Computed values

[DFT (PBEsol)] stannite Ag₂ZnSiS₄: wavenumber of the lowest-lying optical phonon at the Brillouin zone centre (negative if imaginary) = 50.22 cm⁻¹
[sX-LDA] HfNiBi [F-43m], +3% biaxial strain in the (110) plane: mean density of states in a window of roughly ±0.2 eV centred on EF = 0.470 states/eV per atom, Fermi velocity averaged over the Fermi surface = 5.964 10⁵ m/s
[r2SCAN meta-GGA] rhombohedral Mn [R3̄m, No. 166], +2% biaxial strain in the (0001) plane: εzz (z normal to the (0001) plane) = -1.367 %
[HSE06+D3(BJ)] tetragonal Cu₂VS₄ [P4̄2m, No. 111] (remark: without LO-TO splitting): highest phonon wavenumber at q = 0 (without LO–TO splitting) = 486 cm⁻¹
[DFT (PBEsol)] Ba2SrMgZn2Se6 [C2/m]: formation energy = -1.46 eV atom⁻¹
[HSE06 hybrid DFT] tetragonal Ru₂CO [I4₁/amd, No. 141]: mean density of states in a window of roughly ±0.2 eV centred on EF = 0.417 states/eV per atom
[r2SCAN meta-GGA] Sn7Pb [P-43m]: mean density of states in a window of roughly ±0.4 eV centred on EF = 0.087 states/eV per atom, ω_max(Γ) of the simulation cell = 180.9 cm⁻¹, enthalpy of mixing ΔH_mix with respect to pure Fd3̄m tin and Fd3̄m lead = 13.77 meV per atom
[DFT-LDA] hexagonal NbNi₂ [P6/mmm, No. 191]: mean density of states in a window of roughly ±0.2 eV centred on EF = 1.315 states/eV per atom, Fermi velocity averaged over the Fermi surface = 3.248 10⁵ m/s
[B3PW91] trigonal LaMnSbO₆ [P312, No. 149], -1% biaxial strain in the (10-10) plane: net magnetic moment μ = 0.33 μB/atom
[r2SCAN meta-GGA] cubic Mg₄Au₄GaHg₃ [P4̄3m, No. 215] (remark: without LO-TO splitting): highest phonon wavenumber at q = 0 (without LO–TO splitting) = 228 cm⁻¹
[MACE-MPA-0 (machine-learned potential)] tetragonal MgSi₄ [I4/m, No. 87]: elastic stiffness constant C44 = 26.58 GPa, isotropic Poisson ratio (VRH) = 0.416, speed of sound (longitudinal, polycrystalline) = 5.517 km s⁻¹, isotropic aggregate VS = 2.089 km s⁻¹, elastic-constant Debye temperature TD = 281.5 K
[r2SCAN meta-GGA] hexagonal ZnTe [P6₄22, No. 181], -2.4% uniaxial strain along [1-100], other dimensions held: average nearest-neighbor distance ⟨dNN⟩ = 2.664 Å, minimum first-shell distance around Zn = 2.662 Å, longest center-to-vertex distance in the Zn coordination polyhedron = 2.681 Å
[r2SCAN+SOC] orthorhombic HfZn₂Ga [F222, No. 22]: V/N = 16.6 A^3/atom
[DFT-LDA] cubic NbIrPb [F4̄3m, No. 216]: average electron effective mass = 0.23 m_e
[DFT (PBEsol)] hexagonal KAlSi [P6̄m2, No. 187]: calculated band-gap energy = 0.23 eV
[PET-OMAD-S (machine-learned potential)] tetragonal MgCdSn₂P₄ [I4̄, No. 82]: elastic stiffness constant C44 = 38.80 GPa, isotropic Poisson ratio (VRH) = 0.295, speed of sound (longitudinal, polycrystalline) = 4.836 km s⁻¹, isotropic aggregate VS = 2.607 km s⁻¹, elastic-constant Debye temperature TD = 296.6 K
[MACE-MPA-0 (machine-learned potential)] tetragonal Hg₂SnGeP₄ [I4̄, No. 82]: formation energy = 0.04 eV atom⁻¹
[DFT (PBEsol)] rhombohedral LaOsH₆ [R3̄m, No. 166] (remark: without LO-TO splitting): highest phonon wavenumber at q = 0 (without LO–TO splitting) = 1958 cm⁻¹
[r2SCAN+D3(BJ)] Ba2ZnSeO6 [Fm-3m], -1.2% biaxial strain in the (001) plane: strain-induced change in total energy = 1.575 meV per atom, average in-plane stress (tensile positive) = -1.801 GPa
[HSE06 hybrid DFT] tetragonal Al₃NAs₂ [I4̄m2, No. 119], +1.5% uniaxial strain along [110], other dimensions held: calculated band-gap energy = 1.00 eV
[MACE-MPA-0 (machine-learned potential)] trigonal BaCo₂F₆ [P3̄1m, No. 162]: V/N = 16.5 A^3/atom
[HSE06 hybrid DFT] hexagonal BaHfAu₂Ga₂ [P6̄m2, No. 187]: calculated band-gap energy = 0.00 eV
[r2SCAN meta-GGA] tetragonal Y₂CoPtB [P4/mmm, No. 123], -1.5% biaxial strain in the (110) plane: mean density of states in a window of roughly ±0.2 eV centred on EF = 0.570 states/eV per atom, strain-induced change in total energy = 5.410 meV per atom, average in-plane stress (tensile positive) = -3.319 GPa
[HISS] Ag2FeSnS4 [Fmm2]: calculated band-gap energy = 2.31 eV
[r2SCAN meta-GGA] tetragonal Zr₂CuAs₃ [P4̄m2, No. 115]: mean density of states in a window of roughly ±0.4 eV centred on EF = 0.388 states/eV per atom, ω_max(Γ) of the simulation cell = 251.1 cm⁻¹
[r2SCAN meta-GGA] tetragonal CsNaZn₂P₂ [P4mm, No. 99] (remark: without LO-TO splitting): highest phonon wavenumber at q = 0 (without LO–TO splitting) = 301 cm⁻¹
[DFT (PBEsol)] orthorhombic Sc₂S₃ [Pbcn, No. 60] (remark: without LO-TO splitting): highest phonon wavenumber at q = 0 (without LO–TO splitting) = 340 cm⁻¹
[HSEsol] trigonal TaPd₂P₂ [P3̄m1, No. 164], on the lattice of ZrPd2P2: mean density of states in a window of roughly ±0.2 eV centred on EF = 0.360 states/eV per atom
[HSE06 hybrid DFT] 2H-YCuO₂ [P6₃/mmc, No. 194], +0.5% biaxial strain in the (0001) plane: calculated minimum direct band gap = 4.042 eV
[PET-MAD-S 1.6+D3(BJ) (machine-learned potential)] hexagonal La₃CuSnSe₇ [P6₃, No. 173], -3% uniaxial strain along [11-20] (remark: doubtful; without LO-TO splitting): highest phonon wavenumber at q = 0 (without LO–TO splitting) = 251 cm⁻¹
[DFT-LDA] A-type Y₂O₃, +2.25% uniaxial strain along [1-100]: V/N = 12.9 A^3/atom [expt.: unstrained Y2O3 (Ia-3): volume 14.91 Å³/atom (diffraction)]
[PET-OMat-S (machine-learned potential)] orthorhombic ordered Mo₀.₂₅W₀.₇₅ [Immm, No. 71], -1% biaxial strain in the (010) plane (remark: without LO-TO splitting): highest phonon wavenumber at q = 0 (without LO–TO splitting) = 253 cm⁻¹